Q: What does GLLB-SC give for a sheet of delta-GaSe [P63mc] (2 layers)?
A: The calculated band gap is 2.5 eV.
Measurements on GaSe (P63mc) find a band gap of 3.0 eV (film, 2 layers, 77 K, scanning tunnelling spectroscopy).

Task: estimate the HSE06@PBE result for a rocksalt LiF(110) slab (4.3 Å film).
Answer: calculated band gap 7.7 eV
Experimentally, bulk LiF (rock salt, Fm-3m) has a band gap of 13.7 eV (mostly low-temperature values).

Q: What does PBE give for the (010) surface of TiVO4 [Cmmm] (6.6 Å film) (remark: doubtful: the gap is so narrow that the bands may be crossed or inverted)?
A: The calculated band gap is 0.0 eV.

Q: What does SCAN give for a (001)-oriented slab of AgCl (about 11 Å thick, with Li for the outermost Ag)?
A: The calculated band gap is 2.5 eV.